Simulation summary

MACE-MPA-0+D3(BJ) (machine-learned potential) run on In6Te2Se3S [Cm], sheet, 2 ML finished: cleaving energy = 0.28 J/m^2
DFT-PBEsol run on PbCl2-type calcium fluoride, (010) facet, film thickness 7.3 Å finished: ionization energy = 7.84 eV [experimental value: CaF2 (Fm-3m): ionisation energy = 11.96 eV (printed as work function, Fermi energy plus half the gap)]
SevenNet-0 (machine-learned potential) run on intermetallic Co3Pd [Imm2], (100) facet, film thickness 7.7 Å finished: specific surface energy = 2.04 J/m^2
TPSS run on In2Ga3PAs4 [I-4m2], (100) surface, 6.1 Å film finished: conduction band minimum below the vacuum level = 4.66 eV
DFT-PBE run on tetragonal zirconium oxysulfide, (100) facet, film thickness 3.6 Å finished: conduction band minimum below the vacuum level = 4.36 eV
PBE0@PBE run on α-lead fluoride [Pnma], (010) facet, film thickness 7.7 Å finished: conduction band minimum below the vacuum level = 1.61 eV
LAK run on Al4P3Sb [Cm], neutral Al interstitial, 32-atom cell finished: calculated maximum bandgap in the neighbourhood of the Fermi energy = 0.795 eV, calculated gap between the highest occupied and lowest unoccupied levels = 0.000 eV
DFT-PBE run on TiMoFe2 [P4/mmm], (110) surface, 8.3 Å film finished: E_vac − E_F = 4.42 eV
DFT-r2SCAN run on η-AuSn4 [Ccce] finished: mean atomic volume = 25.5 Å^3/atom [experimental value: AuSn4 (Aea2): volume = 24.84 Å³/atom (diffraction)]
DFT-PBE run on lanthanum yttrium tantalum oxide LaYTa2O8 [C2], neutral Y-on-Ta antisite (site 1 of 2), relative to the pure elements, supercell of 24 atoms finished: defect formation energy = 4.00 eV
MACE-MPA-0 (machine-learned potential) run on Ba3Al3SiGe2 [R32] finished: speed of sound (shear waves, polycrystal) = 2.599 km s⁻¹, Debye temperature (elastic) = 281.1 K
DFT-PBE run on 1T-platinum diselenide, sheet, 1-layer slab finished: ionization energy = 5.65 eV